First-principles data

With r²SCAN, we obtain for germanium carbide [P3m1] (-3% biaxial strain parallel to (0001)) a strain energy of 36.56 meV per atom and an avg. in-plane stress (+ = tension) of -17.43 GPa.
Calculations on intermetallic MnFeNi₆ [P4/mmm] (-1.2% biaxial strain parallel to (001)) with DFT-LDA yield a net spin moment of 1.1 μB per atom.
Calculations on the barium silver titanium telluride BaAg₂TiTe₄ [Cmm2] (under 4 GPa) with GGA-PBE yield an a of 7.835 angstrom, a cell parameter along the b axis of 10.16 angstrom, a unit cell dimension c of 5.907 angstrom, a density of 6.437 g/cc, an average nearest-neighbor distance of 2.737 angstrom and a ⟨d_NN⟩ (Ti site, 4-fold coordination) of 2.582 angstrom.
Calculations on ordered InGa₀.₅Al₀.₅Se₃ [Cm] with HSE06@PBE yield a calculated minimum direct band gap of 1.967 eV.
Calculations on sodium lanthanum titanate [Fm3̄m] (lattice fixed to that of NaLaHf₂O₆) with HSE yield a calculated E_gap of 2.8 eV.
Calculations on Co2GeSi [P21] (-2.4% biaxial strain in the (100) plane, other dimensions held) with GGA-PBEsol yield a strain energy of 21.88 meV per atom and an avg. in-plane stress (+ = tension) of -13.71 GPa.
With WC, we obtain for Nb₄P₂O [P6̄m2] a calculated E_gap of 0.0 eV.
Calculations on Al4TeSe2S [P3m1] (+1.5% shear strain between [1-100] and [0001]) with PBE+D3(BJ) yield a strain energy of 0.185 meV per atom and a τ of 0.145 GPa.
With PET-OMat-S (machine-learned potential), we obtain for ordered In₀.₇₅Ga₀.₂₅P [Cm] a frequency of the lowest Γ-point optical mode (negative values denote imaginary frequencies) of 52.74 cm-1.
Calculations on the indium gallium antimonide InGa₂Sb₃ [P3m1] with PET-OMat-S (machine-learned potential) yield a Hill shear modulus of 21.85 GPa, a Hill Young's modulus E_H of 55.34 GPa, a C11 of 70.99 GPa, a C12 of 25.02 GPa, a C13 of 20.69 GPa and a C33 of 80.64 GPa.
Calculations on intermetallic Co₃Fe [C2/m] with MACE-MPA-0 (machine-learned potential) yield a B_0 of 159 GPa.
With MACE-MPA-0 (machine-learned potential), we obtain for Ti4C3N [Pm-3m] a Hill shear modulus of 209.8 GPa, a Hill Young's modulus E_H of 506.9 GPa, a C11 of 610.6 GPa, a C12 of 128.7 GPa and a C44 of 191.3 GPa.
Calculations on hcp potassium with r²SCAN yield a density of states within about 0.2 eV of the Fermi energy of 0.719 states/eV per atom.
Experiment gives unstrained HfB2 (P6/mmm) a Poisson's ratio of 0.12 (polycrystal) and a Debye temperature of 550 K. With SevenNet-l3i5 (machine-learned potential), we obtain for HfB2 [P6/mmm] (on the lattice of TiB2) a C44 of 251.1 GPa, a Poisson's ratio ν_H in the Hill approximation of 0.255, a longitudinal acoustic velocity (polycrystalline average) of 7.633 km s⁻¹, a speed of sound (shear waves, polycrystal) of 4.379 km s⁻¹ and an elastic-constant Debye temperature T_D of 707.3 K.
With SCAN, we obtain for RbFeF4 [P4/mmm] a highest spin magnetic moment among all atomic sites of 4.198 μB.
Calculations on the barium copper lead oxide BaCuPbO₄ [I4mm] (+1.5% biaxial strain parallel to (100)) with DFT-LDA yield a density of states within about 0.2 eV of the Fermi energy of 0.419 states/eV per atom.
With SevenNet-0 (machine-learned potential), we obtain for intermetallic TiRhCu₂Al₈ [P422] (remark: doubtful: it relaxed to a cell whose proportions differ from the given one's by over 8%; without LO-TO splitting) a highest phonon wavenumber at q = 0 (without LO–TO splitting) of 333 cm-1.
With MACE-MPA-0 (machine-learned potential), we obtain for Sc₂Hf₃C₄O [R3m] (remark: without LO-TO splitting) a highest phonon wavenumber at q = 0 (without LO–TO splitting) of 645 cm-1.
With HSE, we obtain for CuInPI [I2₁2₁2₁] (remark: doubtful: the step to a band edge, which was taken from another method's bands, may not hold here) a calculated minimum direct band gap of 1.103 eV.
Calculations on MgO [Fm-3m] (+1.5% uniaxial strain along [110], other dimensions held) with GGA-PBE yield an average nearest-neighbor distance of 2.123 angstrom, a min. O–1NN distance of 2.123 angstrom and a distance from oxygen to the furthest atom in its first coordination sphere of 2.139 angstrom.
Calculations on ordered CdSe₀.₅Te₀.₅ [P3m1] (+3% biaxial strain parallel to (0001)) with PET-OMat-S (machine-learned potential) yield a frequency of the lowest Γ-point optical mode (negative values denote imaginary frequencies) of 32.33 cm-1.
Calculations on Nb3Al5 [Pmmm] with GGA-PBEsol yield an a of 3.836 angstrom, a cell parameter along the b axis of 4.022 angstrom, a unit cell dimension c of 8.312 angstrom, a density of 5.356 g/cc, an average nearest-neighbor distance of 2.747 angstrom and a min. Al–1NN distance of 2.700 angstrom.
With r2SCAN+D4, we obtain for a nanosheet of BiSbTe₃ (remark: doubtful) an EA of 4.2 eV.
With MACE-MPA-0 (machine-learned potential), we obtain for intermetallic Ca₂Au₂Pb [P4/mbm] (uniaxial strain ε = +1% along [110]) a strain energy of 0.391 meV per atom and a σ (uniaxial, tension positive) of 0.486 GPa.
With GGA-PBE, we obtain for ordered LiTa₀.₅Nb₀.₅S₃ [R3] (remark: doubtful) an ε_∞ (isotropic average) of 14.39 and a n_avg (long-wavelength limit, mean over directions) of 3.794.
Calculations on LaBiScAlO₆ [P4₂/m] with GGA-PBE yield a calculated E_gap of 2.2 eV.
With GGA-PBE, we obtain for a nanosheet of gallium telluride (under an in-plane biaxial strain of +3%) (remark: without LO-TO splitting) a highest phonon wavenumber at q = 0 (without LO–TO splitting) of 268 cm-1.
Calculations on ordered In₀.₅Ga₀.₅As [P4̄m2] (lattice fixed to that of InGaP₂) with GGA-PBE yield a B_0 of 91 GPa.
Calculations on VWO5 [Amm2] with LAK (remark: doubtful: it includes the strain energy of another functional's geometry) yield a formation energy per atom of -2.4 eV/atom.
Experiment gives LiI (Fm-3m) a highest zone-centre phonon of 144 cm⁻¹ (film, far-infrared transmission). Calculations on cubic lithium iodide (under 4 GPa) with GGA-PBE (remark: without LO-TO splitting) yield a highest phonon wavenumber at q = 0 (without LO–TO splitting) of 207 cm-1.
With GGA-PBE, we obtain for the hafnium tungsten oxide HfWO₄ [Cmmm] (uniaxial strain ε = -3% along [001]) a volume per atom of 12 A^3/atom.
With GGA-PBEsol, we obtain for the lead hafnium zirconium oxide Pb₃HfZr₂O₉ [Cmmm] (remark: doubtful) a m_e* of 0.29 m₀.